Crystal & Space group & Case & Theory & Remark & Result & lab value \\
\hline
hexagonal pentatantalum trisilicide & P6_3/mcm, hexagonal & - & PET-OMAD-S (machine-learned potential) & - & volume per atom 16 Å3/atom & Ta5Si3 (I4/mcm): volume = 15.44 Å³/atom (diffraction) \\
HgNi6Sn & R-3m, rhombohedral & - & DFT (PBEsol) & doubtful & DOS near EF (about ±0.2 eV) 0.834 states/eV per atom & - \\
Re2AlB2 & Cmmm & - & SCAN & doubtful: it includes the strain energy of another functional's geometry & ΔEf -0.2 eV per atom & - \\
sodium metaborate & P2_1/c, monoclinic & - & DFT (PBEsol) & - & ΔEf -2.3 eV per atom & NaBO2 (R-3c): formation enthalpy = -977 kJ/mol (298.15 K) \\
ordered CdSe0.5Te0.5 & P3m1, trigonal & at 4 GPa & DFT (PBEsol) & without LO-TO splitting & highest optical phonon frequency at Γ 207 1/cm & - \\
AgCl5Rb4 & Immm, orthorhombic & - & DFT (PBE) & - & density ρ 3.078 g cm⁻³; average nearest-neighbor distance 3.126 Å; lattice constant a 4.483 Å; unit-cell parameter b 6.592 Å; c lattice constant 22.89 Å; mean distance between the rubidium site and the 6 closest atoms 3.300 Å & - \\
Mn2Fe2CoNi3 & P4mm & at 20 GPa & MEAM (force field) & - & volume per atom 11 Å3/atom & - \\
CoPd & R-3m, rhombohedral & at 1.5 GPa & DFT-LDA & - & DOS near EF (about ±0.2 eV) 1.087 states/eV per atom; average vF 3.590 10⁵ m/s; spin polarization around the Fermi energy -73.34 %; largest single-site spin moment (m_max) 1.913 μB & Co0.5Pd0.5 (alloy, Fm-3m) at ambient pressure: ordered moment = 1.97 μB (for Co, magnetic diffuse neutron scattering) \\
scandium nitride & Fm-3m, cubic & on the lattice of InN & DFT (PBE) & - & arithmetic mean of the Voigt and Reuss shear moduli 103.9 GPa; Young's modulus (Voigt–Reuss–Hill average) 239.6 GPa; C11 197.0 GPa; C12 74.12 GPa; C44 147.7 GPa & - \\
PbSi5C3Ge3 & P3m1 & +2.25% uniaxial strain along [1-100], other dimensions held & DFT (PBEsol) & - & DOS near EF (about ±0.4 eV) 0.109 states/eV per atom; E_strained − E_unstrained 4.301 meV per atom; applied uniaxial stress (σ > 0 for tension) 3.661 GPa & - \\
MnO4Os & Cmmm, orthorhombic & - & PET-OMat-S (machine-learned potential) & doubtful: it relaxed to a cell whose proportions differ from the given one's by over 8% & volume per atom 12 Å3/atom & - \\
AgInO & Pma2, orthorhombic & -0.8% uniaxial strain along [010] & optB88-vdW & - & calculated electronic band gap 0.0 eV & - \\
ordered PbHf0.5Ti0.5O3 & Pmm2, orthorhombic & - & DFT (PBE) & - & density ρ 8.785 g cm⁻³; average nearest-neighbor distance 2.054 Å; lattice constant a 4.054 Å; unit-cell parameter b 8.011 Å; mean distance between the hafnium site and the 5 closest atoms 2.058 Å & - \\
CuAl3 & R-3m & +1% biaxial strain in the (11-20) plane & DFT (PBE) & doubtful & average vF 10.25 10⁵ m/s; direction-averaged in-plane stress σip (positive for tension) 1.268 GPa & - \\
AgCuInNi3 & P-6m2, hexagonal & at 5 GPa & PET-OMat-S (machine-learned potential) & - & volume per atom 13 Å3/atom & - \\
ordered Ga0.25Al0.75N & Pm, monoclinic & - & PBE+D4 & - & directional harmonic mean hole mass ⟨1/mh*⟩⁻¹ 0.700 m₀ & - \\
C3MoTa2 & I4/mmm, tetragonal & - & PET-OMat-S (machine-learned potential) & - & C44 140.0 GPa & - \\
mercurous fluoride & I4/mmm, tetragonal & - & rev-vdW-DF2 & - & volume per atom 19 Å3/atom & volume = 18.25 Å³/atom (diffraction) \\
Co3FeMnNi3 & R-3m, rhombohedral & +1.6% biaxial strain in the (0001) plane, other dimensions held & DFT (PBE) & - & calculated electronic band gap 0.0 eV & - \\
Co9MoNb2 & P6_3mc, hexagonal & - & DFT (PBE) & - & net magnetization 0.9 Bohr magnetons per atom & - \\
ordered Si0.25Ge0.75 & P3m1, trigonal & -0.75% biaxial strain in the (0001) plane & GFN1-xTB (tight binding) & - & E_strained − E_unstrained 1.310 meV per atom; direction-averaged in-plane stress σip (positive for tension) -1.189 GPa & - \\
ordered TiSi0.5Ge0.5 & C2/m, monoclinic & +1.2% biaxial strain in the (001) plane & DFT (PBE) & - & lowest q = 0 optical phonon frequency ν_opt (minus sign if imaginary) 76.12 1/cm & - \\
As2HgO6 & P-31m, trigonal & +2.25% biaxial strain in the (0001) plane, other dimensions held & PET-OMat-S (machine-learned potential) & - & lowest q = 0 optical phonon frequency ν_opt (minus sign if imaginary) 82.97 1/cm & - \\
ordered W0.8Mo0.2N & P-6m2, hexagonal & +0.8% biaxial strain in the (0001) plane & DFT (PBEsol) & - & direction-averaged in-plane stress σip (positive for tension) 4.729 GPa & - \\